## TaPt (space group P4/nmm)
DFT-r2SCAN results
D_calc: 18.64 g/cm3
average nearest-neighbor distance: 2.694 Å
unit cell dimension a: 3.348 Å
lattice parameter c: 5.976 Å
mean bond length between the Pt site and its 14 nearest neighbours: 2.974 Å

## K3NaN4I2 (space group Cm)
optB88-vdW results
N(E) within ~0.2 eV of E_F: 0.625 states/eV per atom

## NiCu2Sn2 (space group P-6m2), +3.6% shear strain between [1-100] and [0001]
DFT-PBEsol results
lowest optical phonon frequency at Γ (imaginary shown as negative): 85.69 cm-1

## ZrTiGe2 (space group P2/m)
optB88-vdW results
V/N: 18.0 Å³/atom

## Cs2CaI2Cl2 (space group I4/mmm)
DFT-HSE06 results
theoretical bandgap: 4.98 eV

## Ca3Hf2ZrO9 (space group Cmmm)
DFT-PBEsol results
remark: doubtful
hole effective mass (harmonic mean over directions): 1.329 mₑ

## YAg5As (space group P4/mmm)
MACE-MPA-0 (machine-learned potential) results
remark: without LO-TO splitting
highest-frequency Γ mode without LO–TO splitting: 135 cm-1

## Sr2Zn3CdO6 (space group C2), on the lattice of Ba2Zn3CdO6
DFT-HSE06 results
theoretical E_g^dir: 2.262 eV

## GaAl2P3 (space group P3m1), pressurized to 2 GPa
DFT-r2SCAN results
theoretical bandgap: 1.83 eV

## HP1-silicon disulfide
PET-OMAD-S+D3(BJ) (machine-learned potential) results
remark: without LO-TO splitting
highest-frequency Γ mode without LO–TO splitting: 595 cm-1
observed: SiS2 (bulk chain structure of edge-sharing tetrahedra, Ibam): highest zone-centre phonon 630 cm⁻¹ (Raman)

## CdCuSi (space group F-43m)
SevenNet-l3i5 (machine-learned potential) results
formation energy from the elements: 0.27 eV/atom

## Tl2ThSnS4 (space group P2/m)
DFT-PBEsol results
remark: doubtful
relative permittivity ε_r (electronic contribution, averaged over directions): 10.24
polarization-averaged long-wavelength refractive index: 3.200

## BaSr2Mg (space group P4mm), at the lattice parameters of BaSr2Zn
DFT-r2SCAN results
theoretical bandgap: 0.00 eV

## HfTi4S4Se6 (space group P3m1), -1.2% uniaxial strain parallel to [1-100]
HSE06+D3(BJ) results
V/N: 19.8 Å³/atom

## W2CrMo3 (space group Amm2)
DFT-PBEsol results
formation energy from the elements: 0.04 eV/atom

## MgSn3O4 (space group Amm2)
rVV10 results
bulk modulus B: 34 GPa

## Ba2SrGa2 (space group P-3m1)
AM05 results
formation energy from the elements: -0.24 eV/atom

## Ga2Al2PAs3 (space group P3m1)
PET-MAD-S 1.6 (machine-learned potential) results
formation energy from the elements: -0.54 eV/atom

## NaMoIn2F6 (space group Fm-3m)
SevenNet-0 (machine-learned potential) results
remark: without LO-TO splitting
highest-frequency Γ mode without LO–TO splitting: 466 cm-1

## Si2TeS3 (space group Cm)
r2SCAN+D3(BJ) results
Γ-point frequency of the computational cell's topmost phonon branch: 589.4 cm-1

## Sn3O4 (space group Pbam), on the lattice of Pb3O4
DFT-HSE06 results
theoretical bandgap: 1.51 eV
observed: unstrained Sn3O4 (phase not stated): optical gap 2.73 eV (microwave-hydrothermal flower-like microspheres)

## SnSi3 (space group Pmmn), -1.5% uniaxial strain along [010]
DFT-HSE06 results
theoretical E_g^dir: 0.970 eV

## ZrHfNbN3 (space group P3m1)
DFT-HSE06 results
theoretical bandgap: 0.00 eV

## YRu2SiP (space group I4mm), at the lattice parameters of YFe2SiP
MACE-MPA-0 (machine-learned potential) results
remark: without LO-TO splitting
highest-frequency Γ mode without LO–TO splitting: 459 cm-1

## Sc3In2YN6 (space group P-3m1)
DFT-PBEsol results
Debye temperature from elastic constants: 626.3 K

## BaCa2PAs (space group P4mm)
DFT-PBEsol results
Γ-point frequency of the computational cell's topmost phonon branch: 322.1 cm-1

## Cs2ZnGeTe4 (space group I-42m)
PET-OMat-S (machine-learned potential) results
Voigt–Reuss–Hill shear modulus: 7.71 GPa
aggregate Young's modulus Y (VRH): 19.82 GPa
elastic stiffness constant C11: 25.23 GPa
elastic stiffness constant C12: 10.78 GPa
elastic stiffness constant C13: 4.70 GPa
elastic stiffness constant C33: 51.76 GPa

## MgNb2Ir3 (space group P4/mmm)
DFT-PBEsol results
V/N: 15.4 Å³/atom

## TiIrCu2 (space group P4/nmm)
DFT-r2SCAN results
N(E) within ~0.2 eV of E_F: 0.575 states/eV per atom

## Rb2V2Br5Cl (space group Amm2)
PET-OMat-S (machine-learned potential) results
remark: not the ground state
V/N: 31.7 Å³/atom

## RuGa2Al6 (space group P-62m)
TM results
formation energy from the elements: -0.21 eV/atom

## Al2Ge4O11 (space group P-1)
SevenNet-l3i5+D3(BJ) (machine-learned potential) results
Voigt–Reuss–Hill shear modulus: 30.19 GPa
aggregate Young's modulus Y (VRH): 74.15 GPa
Voigt-Reuss-Hill Poisson ratio ν_VRH: 0.228